DFT results

When BCuS₃Zn [C222₁] is calculated with HSE06, the theoretical band gap is 2.97 eV. We ran r2SCAN+U on Fe₅Li₉O₁₄ [P1] and found that its theoretical band gap is 0.52 eV. When AlCdGaTe₄ [I4̄] is calculated with HSE06, the theoretical band gap is 2.07 eV. We ran r2SCAN on Ag₅GdMg₄ [P4/m] and found that its theoretical band gap is 0.00 eV. We ran PBE on lithium iron sulfide [P3m1] and found that its theoretical band gap is 0.00 eV. We ran HSE06 on As₂CaO₆ [P3̄1m] and found that its theoretical band gap is 5.78 eV. We ran PBE0 on post-perovskite magnesium metagermanate [Cmcm] and found that its theoretical band gap is 5.54 eV. Experimentally, MgGeO3 (Pbca) has an optical gap of 5.68 eV (polycrystal, 295 K, diffuse reflectance). When Cu₂GeN₂ [I4̄2d] is calculated with HSEsol, the theoretical band gap is 1.39 eV. When Be₂Nb [Fd3̄m] is calculated with PBE, the theoretical band gap is 0.00 eV. Experiment gives it a band gap of 0 eV (cubic, a metal, no gap). We ran HSE06 on perovskite dysprosium orthogallate (remark: 4f levels left out) and found that its theoretical band gap is 5.79 eV. We ran r2SCAN on B₂BeCN₄ [I4̄] and found that its theoretical band gap is 4.38 eV. When BeC₄Sc₃ [Immm] is calculated with r2SCAN, the theoretical band gap is 0.00 eV. We ran r2SCAN+U on F₆K₂MnPd [P4/mmm] and found that its theoretical band gap is 1.76 eV. We ran PBE on LiO₂Tl [I4₁/amd] and found that its theoretical band gap is 0.40 eV. When YHfO2N [Pna21] is calculated with r2SCAN, the theoretical band gap is 3.78 eV. We ran HSE06 on NiPS [P21/c] and found that its theoretical band gap is 1.30 eV.